Calculated properties

r²SCAN+D3 run on NaCl-type YS finished: heat of formation = -2.3 eV/atom
MS2 run on SnCsI3 [Pnma] (remark: it relaxed far from the starting structure) finished: lattice constant a = 8.903 angstrom, b lattice parameter = 12.436 angstrom, c-axis length = 8.576 angstrom; vs lab value: a = 10.35, b = 4.763, c = 17.684 Å (300 K, diffraction, on the paper's own axes)
HSE06+D3 run on AuCd-type PtMo finished: V/N = 14 Å^3/atom
revPBE+D3 run on gamma′-Fe4N [Pm-3m] finished: heat of formation = 0.0 eV/atom; vs lab value: formation enthalpy = -10.868 kJ/mol (298 K)